## monoclinic FeCo3Si2 [C2/m], C2/m site ordering, fraction of unlike pairs = 41%
PBEsol results
magnetization M: 0.4 μ_B/atom

## orthorhombic HfIrAu [Cmcm]
SevenNet-0 (machine-learned potential) results
atomic volume: 18 Å³ per atom

## cubic Rb3PoF [Pm-3m]
mBJ+SOC results
electron effective mass: 0.30 m_0

## monoclinic W3MoSe4Te4 [Cm], +2% uniaxial deformation along [100]
rev-vdW-DF2 results
theoretical Eg^dir: 1.020 eV

## rhombohedral GaBSb2 [R3m]
r2SCAN results
electronic density of states near the Fermi level (within about 0.2 eV): 0.031 states/eV per atom
G_VRH: 47.62 GPa
polycrystalline Young's modulus (Hill): 116.4 GPa
second-order elastic constant C11: 133.1 GPa
second-order elastic constant C12: 35.52 GPa
second-order elastic constant C13: 31.85 GPa

## NpNi2Ge2 [P4/mmm], +0.5% uniaxial strain along [001]
PBEsol results
magnetization M: 0.0 μ_B/atom

## rhombohedral RbSbTe2 [R3m]
r2SCAN results
bulk modulus B0: 28 GPa

## tetragonal Ag4Ge [P4/nbm]
r2SCAN+SOC results
atomic volume: 18 Å³ per atom

## monoclinic C22H12S2 [P21], pressurized to 2 GPa
r2SCAN+D4 results
theoretical bandgap: 1.4 eV

## orthorhombic SnGe5Pb2 [Pmm2]
HSE06 results
theoretical bandgap: 0.0 eV

## hexagonal TaAg5 [P-62m]
HSE06 results
theoretical bandgap: 0.0 eV

## monoclinic Ag6Ge2O7 [P21], +2% uniaxial deformation along [001]
PET-OMAD-S (machine-learned potential) results
energy relative to the unstrained structure: 0.343 meV atom⁻¹
σ (uniaxial, tension positive): 0.450 GPa

## HgZn6Se7 [R3m]
GW (G₀W₀@r2SCAN) results
theoretical bandgap: 1.3 eV

## triclinic Cu2SnSiH12 [P-1]
r2SCAN results
E_f: 0.3 eV/atom

## monoclinic In2GaAs3 [C2/m], pressurized to 4 GPa
PET-MAD-S 1.6 (machine-learned potential) results
atomic volume: 21 Å³ per atom

## La3Cu3Bi4 [I-43d], +1% uniaxial strain along [110]
r2SCAN results
atomic volume: 26 Å³ per atom

## orthorhombic BaSr3O8 [Pmm2]
PBEsol results
theoretical Eg^dir: 2.850 eV

## orthorhombic Ag2HgSnS2Se2 [Fmm2]
LDA results
reflectance R at λ = 589 nm: 27.40 %
n(589 nm): 2.796
n(193 nm): 1.953
imaginary part of the refractive index at 193 nm: 1.816

## orthorhombic U2TlSe6 [Immm]
r2SCAN results
atomic volume: 28 Å³ per atom
experiment: volume 26.97 Å³/atom (100 K, diffraction)

## monoclinic WRe3P6Sb2 [Cm]
HSE06 results
remark: doubtful: it includes the strain energy of another functional's geometry
E_f: -0.1 eV/atom

## rhombohedral RbPtF6 [R-3m]
r2SCAN results
atomic volume: 16 Å³ per atom

## Magnéli phase V9O17, (001)-plane biaxial strain: +1.5%, cell clamped out of plane
r2SCAN-L results
remark: doubtful: the cells may differ in a second way, such as a distortion that only some of them made, so their differences needn't come from the stated change
theoretical bandgap: 0.0 eV

## rhombohedral CaRuPb2O6 [R-3], +1.5% uniaxial deformation along [1-100]
PET-OMat-S (machine-learned potential) results
atomic volume: 14 Å³ per atom

## tetragonal MnGaAl [P42/mmc]
r2SCAN results
E_f: -0.2 eV/atom

## rhombohedral LiCoC2O6 [R-3]
HSE06 results
E_f: -1.5 eV/atom

## Ti2I5Br [Amm2], +3% biaxial strain in the (001) plane
rev-vdW-DF2 results
remark: doubtful: the gap is so narrow that the bands may be crossed or inverted
theoretical Eg^dir: 0.091 eV

## orthorhombic CaLaCo2Si4 [Amm2]
PET-OMat-S (machine-learned potential) results
atomic volume: 17 Å³ per atom

## monoclinic Al7P6Sb [Cm], +1.5% uniaxial deformation along [010], cell otherwise fixed
BEEF-vdW results
directionally averaged hole effective mass (harmonic mean): 0.381 m_0

## orthorhombic CuAg3Mo2Te8 [F222], (010) biaxial strain, ε = -1%
r2SCAN+rVV10 results
unit-cell parameter a: 11.73 angstrom
lattice constant b: 12.09 angstrom
c-axis lattice parameter: 12.03 angstrom
mass density: 6.224 g cm⁻³
mean nearest-neighbour (NN) spacing: 2.602 angstrom
shortest Ag–neighbor distance in the first coordination shell: 2.718 angstrom

## cubic Cs2NaZnF6 [Fm-3m], (111) biaxial strain, ε = +1%
HSE03+SOC results
theoretical bandgap: 0.0 eV

## rhombohedral FrRb2Ag3Sb2 [R-3m]
PBEsol results
second-order elastic constant C13: 14.09 GPa
second-order elastic constant C33: 33.82 GPa
second-order elastic constant C44: 12.91 GPa
Hill-averaged Poisson ratio: 0.282
speed of sound (longitudinal, polycrystalline): 2.375 km/s
polycrystalline shear wave velocity: 1.309 km/s

## K2MnF5 [P4/mmm]
PET-OMat-S (machine-learned potential) results
remark: not the ground state
bulk modulus B0: 22 GPa